Calculated properties

2H-zinc(II) sulfide, [0001] axis strained uniaxially by +1.6% / PBEsol / lattice parameter along the a axis 3.764 Å / c-axis length 6.301 Å / calculated density 4.186 g/cm^3 / mean NN distance 2.321 Å / shortest Zn nearest-neighbour distance 2.321 Å / largest Zn–ligand distance in the first coordination shell 2.336 Å; vs expt.: unstrained ZnS (wurtzite 2H, P63mc): density 4.09 g/cm³ (X-ray density); unstrained ZnS (wurtzite, P63mc): a = 3.82, c = 6.25 Å
CuAu-ordered Ga2PAs (space group P-4m2), (001) plane strained biaxially by +0.75% / PBEsol / lattice parameter along the a axis 3.952 Å / c-axis length 5.508 Å / calculated density 4.735 g/cm^3 / mean NN distance 2.394 Å / shortest Ga nearest-neighbour distance 2.380 Å / largest Ga–ligand distance in the first coordination shell 2.438 Å
InBN2 (space group P-4m2), (001) plane strained biaxially by -1% / PBEsol / lattice parameter along the a axis 2.890 Å / c-axis length 4.687 Å / calculated density 6.519 g/cm^3 / mean NN distance 1.768 Å / shortest In nearest-neighbour distance 2.111 Å / largest In–ligand distance in the first coordination shell 2.111 Å
orthorhombic OsB2 (space group Pmmn) / r2SCAN / lattice parameter along the a axis 2.877 Å / b-axis lattice constant 4.685 Å / c-axis length 4.073 Å / calculated density 12.81 g/cm^3 / mean NN distance 1.937 Å; vs expt.: a = 4.686, b = 2.873, c = 4.078 Å (orthorhombic OsB2 type, 300 K, Pmmn setting, powder XRD, on the paper's own axes), density 12.828 g/cm³ (X-ray)
NbAlC (space group P4/nmm) / r2SCAN / lattice parameter along the a axis 3.170 Å / c-axis length 7.801 Å / calculated density 5.587 g/cm^3 / mean NN distance 2.055 Å
aluminium arsenide / PBEsol / lattice parameter along the a axis 5.682 Å / calculated density 3.690 g/cm^3 / mean NN distance 2.460 Å / average distance d_avg from As to the 4 nearest atoms 2.460 Å; vs expt.: a = 5.662 Å (cubic), density 3.76 g/cm³ (zincblende)
PbTiO3 (space group P4mm), +2.25% biaxial strain in the (001) plane / PBEsol / lattice parameter along the a axis 3.958 Å / c-axis length 3.997 Å / calculated density 8.036 g/cm^3 / mean NN distance 2.022 Å / shortest Ti nearest-neighbour distance 1.787 Å / largest Ti–ligand distance in the first coordination shell 1.995 Å; vs expt.: unstrained PbTiO3 (P4mm): density 7.9 g/cm³ (single crystal); unstrained PbTiO3 (tetragonal perovskite, P4mm): a = 3.899, c = 4.153 Å (298 K)
AuAg2Sn (space group P-6m2) / r2SCAN / lattice parameter along the a axis 3.094 Å / c-axis length 9.407 Å / calculated density 11.32 g/cm^3 / mean NN distance 2.910 Å